First-principles data

Q: What does LDA give for hexagonal PbGe2C(11-20) (P-6m2) (7.9 Å thick) (remark: doubtful: it includes the strain energy of another functional's geometry)?
A: The surface energy is 0.76 J/m².

Task: estimate the GGA-PBEsol result for cubic Rb2MnHgF6 (Fm-3m).
Answer: net magnetic moment 0.30 μB per atom

Q: What does GGA-PBEsol give for orthorhombic Zn3S2Se(1 0 0) (Imm2) (9.6 Å thick)?
A: The theoretical band gap is 2.17 eV.

Task: estimate the Stillinger-Weber (force field) result for Hg4ZnSe5 (R3m) (remark: without LO-TO splitting).
Answer: highest zone-center phonon frequency 310 cm⁻¹

Task: estimate the revPBE result for Br_Te in cubic InBTeF4 (F-43m) (substitution level 1/4) (remark: doubtful: it includes the strain energy of another functional's geometry).
Answer: substitution energy -1.37 eV

Task: estimate the SevenNet-l3i5 (machine-learned potential) result for hexagonal cadmium monosulfide (CdS) (P63/mmc).
Answer: formation energy -0.48 eV per atom
Experimentally, CdS (wurtzite, P63mc) has a formation enthalpy of -144.3 kJ/mol (298 K).

Task: estimate the rev-vdW-DF2 result for a two-dimensional crystal of orthorhombic boron nitride (BN) (Fmm2) (2 ML).
Answer: theoretical band gap 4.09 eV
Experiment gives BN (hexagonal, trilayer, P63/mmc) a band gap of 6.2 eV (few layers, doped, 3 layers, 4.7 K, scanning tunnelling spectroscopy).

Q: What does MACE-MPA-0 (machine-learned potential) give for Ag3Cu3In2 (Pmm2)?
A: The shear modulus (Hill average) is 13.72 GPa, the Young's modulus (Hill average) is 39.03 GPa and the Poisson's ratio (Hill average) is 0.423.